{"compound": "In₃Al₂As₂Sb₃", "space_group": "Imm2", "method": "GGA-PBE", "calculated E_g [eV]": 0.00}
{"compound": "cubic perovskite lead metastannate", "method": "SCAN", "average electron effective mass [mₑ]": 0.27}
{"compound": "CoNiGe2", "space_group": "Pmn21", "method": "r²SCAN", "electronic density of states near the Fermi level (within about 0.2 eV) [states/eV per atom]": 0.343}
{"compound": "CoSi", "space_group": "Fm-3m", "method": "PET-OMat-S (machine-learned potential)", "average volume per atom [A^3/atom]": 12.7}
{"compound": "Zr₂AlC MAX phase", "system": "at 3 GPa", "method": "GGA-PBE", "average volume per atom [A^3/atom]": 17.0}
{"compound": "LaCoCuSi2", "space_group": "I-4m2", "method": "PET-OMat-S (machine-learned potential)", "average volume per atom [A^3/atom]": 16.6}
{"compound": "Ba2SrZr3O9", "space_group": "Pmm2", "method": "PBEsol+U", "remark": "doubtful", "hole effective mass (harmonic mean over directions) [mₑ]": 1.346}
{"compound": "NbMoPt₂", "space_group": "Pmm2", "method": "r²SCAN", "calculated E_g [eV]": 0.00}
{"compound": "GeTe (germanium monotelluride)", "system": "atomically thin sheet", "method": "rVV10", "ionisation energy [eV]": 4.49}
{"compound": "Ga₆PAs₅", "space_group": "P3m1", "method": "GGA-PBEsol", "average volume per atom [A^3/atom]": 22.2}
{"compound": "Mg₂ZrTiO₆", "space_group": "P4/mmm", "method": "r2SCAN+rVV10", "C33 [GPa]": 357.1, "C44 [GPa]": 58.33}
{"compound": "Hg2AsF", "space_group": "P-6m2", "system": "-0.75% biaxial strain in the (0001) plane", "method": "PET-OMat-S (machine-learned potential)", "average volume per atom [A^3/atom]": 24.4}
{"compound": "ordered Hf₀.₅Zr₀.₅O₂", "space_group": "P4/mmm", "system": "at 4 GPa", "method": "mBJ", "remark": "doubtful", "hole effective mass (harmonic mean over directions) [mₑ]": 0.773}
{"compound": "MnCo₂NiAl₄", "space_group": "Cmmm", "system": "Cmmm order with 71% unlike pairs", "method": "SevenNet-l3i5 (machine-learned potential)", "VRH shear modulus G [GPa]": 72.47, "Young's modulus E in the Hill approximation [GPa]": 189.8, "maximum zone-centre phonon frequency ω_max of the modelled cell [cm-1]": 374.9, "total-energy difference E − E(ordered Pmmm) [meV per atom]": 4.040}
{"compound": "AlSi₂TaO₈", "space_group": "I4̄m2", "system": "on the lattice of ScSi2TaO8", "method": "GGA-PBEsol", "calculated E_g^dir [eV]": 3.990}
{"compound": "BaSrCa₂Sn₂", "space_group": "Pmn2₁", "system": "+5.4% shear strain between [001] and [100]", "method": "DFT-LDA", "remark": "doubtful: the gap is so narrow that the bands may be inverted", "hole effective mass (harmonic mean over directions) [mₑ]": 0.411}
{"compound": "omeiite (OsAs2)", "space_group": "Pnnm", "method": "GGA-PBE", "average volume per atom [A^3/atom]": 17.4, "measured": "volume = 16.66 Å³/atom (298 K, diffraction)"}
{"compound": "HgO (mercury(II) oxide)", "space_group": "P3₂21", "system": "-0.75% uniaxial strain along [1-100]", "method": "r2SCAN+D3(BJ)-ATM", "minimum optical phonon frequency ω_min at the Γ point (imaginary modes negative) [cm-1]": 39.13, "one-third of the trace of the high-frequency dielectric tensor": 5.526, "directionally averaged long-wavelength refractive index": 2.351, "measured": "unstrained HgO (montroydite, orthorhombic, Pnma): refractive index = 2.5 (at 589 nm, single value)"}
{"compound": "TiSSe", "system": "atomically thin sheet", "method": "MS2", "remark": "doubtful", "work function Φ [eV]": 5.45}
{"compound": "FeSb (iron monoantimonide)", "space_group": "P6₃/mmc", "method": "GGA-PBE", "remark": "not the ground state", "mass density [g/cm^3]": 8.427, "average nearest-neighbor distance ⟨d_NN⟩ [Å]": 2.570, "unit-cell parameter a [Å]": 4.017, "unit-cell edge length c [Å]": 5.010, "average of the 8 shortest interatomic distances from the Fe site [Å]": 2.603, "measured": "density = 8.05 g/cm³ (hexagonal, X-ray diffraction), a = 4.06, c = 5.13 Å (NiAs type)"}
{"compound": "Li₂GeO₃ (lithium metagermanate)", "space_group": "Cmc2₁", "system": "+0.5% biaxial strain in the (010) plane", "method": "GGA-PBE", "average electron effective mass [mₑ]": 0.53}
{"compound": "In₄GaAlAs₆", "space_group": "P3m1", "method": "SCAN", "remark": "doubtful: the gap is so narrow that the bands may be inverted", "average electron effective mass [mₑ]": 0.03}
{"compound": "CdMnTe2", "space_group": "P3m1", "method": "PW91", "remark": "not the ground state; doubtful: the gap is so narrow that the bands may be inverted", "hole effective mass (harmonic mean over directions) [mₑ]": 0.202}
{"compound": "wurtzite beryllium sulphide", "system": "at 10 GPa", "method": "GW (G0W0@LDA)", "calculated E_g [eV]": 4.84, "measured": "BeS (F-43m) at ambient pressure: band gap = 5.5 eV"}
{"compound": "ordered AlSb₀.₅As₀.₅", "space_group": "P4̄m2", "method": "GGA-PBE", "hole effective mass (harmonic mean over directions) [mₑ]": 0.175, "VRH shear modulus G [GPa]": 33.39, "Young's modulus E in the Hill approximation [GPa]": 83.79, "C11 [GPa]": 107.5, "C12 [GPa]": 21.98}
{"compound": "NbRh", "space_group": "P4/mmm", "method": "GGA-PBE", "average volume per atom [A^3/atom]": 15.9, "measured": "volume = 15.38 Å³/atom (diffraction)"}
{"compound": "ScCl3", "space_group": "R-3", "method": "GW (G0W0@PBE)", "calculated E_g [eV]": 6.48}
{"compound": "K₄CuAgP₂", "space_group": "C2/m", "system": "+0.5% biaxial strain in the (100) plane", "method": "GGA-PBE", "hole effective mass (harmonic mean over directions) [mₑ]": 1.922}
{"compound": "As2S3", "system": "sheet", "method": "HSE", "E_vac − E_CBM [eV]": 3.41}
{"compound": "orthorhombic perovskite lanthanum chromium oxide", "system": "spins ferromagnetic", "method": "r2SCAN+rVV10", "total magnetic moment per atom [μB/atom]": 0.60}
{"compound": "ordered Hf₀.₂Ti₀.₈N", "space_group": "R3̄m", "system": "-1% biaxial strain in the (0001) plane", "method": "GFN1-xTB (tight binding)", "strain energy [meV per atom]": 1.968, "mean in-plane stress (negative in compression) [GPa]": -4.402}
{"compound": "ScCu2", "space_group": "I4/mmm", "method": "r2SCAN+rVV10", "formation energy from the elements [eV per atom]": -0.25}